DFT (PBE) predicts that the (112̄0) facet of rhombohedral hafnium zirconium titanium nitride HfZrTi₂N₄ (R3̄m, rhombohedral) (slab thickness = 4.7 Å) has a specific surface energy of 2.71 J m-2.
DFT (PBEsol) predicts that sulfur replacing selenium (S_Se) in tetragonal barium copper selenide BaCu₂Se₂ (I4/mmm, tetragonal) (1 out of 10) has a theoretical max. energy gap near E_F of 0.285 eV and a theoretical HOMO-LUMO energy gap ΔE_HL of 0.285 eV. Experimentally, undoped BaCu2Se2 (Pnma) has a band gap of 1.63 eV (diffuse reflectance).
r2SCAN meta-GGA predicts that titanium replacing molybdenum (Ti_Mo) (6-fold site) in trigonal niobium molybdenum aluminum carbide Nb₃Mo₃Al₂C₄ (P3̄m1, trigonal) (16.7% Ti substitution) has a unit cell dimension a of 3.075 angstrom, a c of 18.85 angstrom, an average distance from the dopant site to its 6 nearest neighbors of 2.185 angstrom and a ΔV/V (per-atom volumes) of -0.268 %.
HSE06@PBE predicts that the (100) facet of beta-GaAlO₃ (C2/m, monoclinic) (slab thickness = 11.8 Å) has a theoretical E_gap of 4.74 eV. Measurements on GaAlO3 (alloy, R-3c) find a band gap of 6.45 eV (film, XPS energy-loss onset).
PBEsol+D3(BJ) predicts that trigonal InGa₃As₂Sb₂ (P3m1, trigonal) (with +1.6% equibiaxial strain applied parallel to (0001)) has a theoretical HOMO-LUMO energy gap ΔE_HL of 0.024 eV.
r2SCAN meta-GGA predicts that the (110) surface of AgPbSn (Fmmm) (9.9 Å film) has a theoretical E_gap of 0.00 eV.
DFT (PBEsol) predicts that Au substituting for Cu in TiCuAl4 (I4/mmm) (1 in 4) has a substitution energy E_sub of -0.66 eV.
DFT-LDA gives the (100) facet of tetragonal sodium zinc antimonide (P4/nmm, tetragonal) (slab thickness = 8.8 Å) a theoretical E_gap of 0.27 eV.